Simulation summary

wurtz-stannite CZSiS, -1.5% biaxial strain in the (001) plane by r2SCAN → unit cell dimension a 7.202 Å, length of lattice vector b 6.314 Å, cell parameter along the c axis 6.170 Å, density ρ 4.128 g/cm³, mean NN distance 2.188 Å, shortest Cu–X distance (X in the first shell) 2.259 Å [experimental value: Cu2ZnSiS4 (Pmn21): a = 7.437, b = 6.4, c = 6.139 Å (296 K, diffraction, on the paper's own axes); unstrained Cu2ZnSiS4 (orthorhombic wurtz-stannite, Pmn21): density = 3.97 g/cm³ (calculated from X-ray cell)]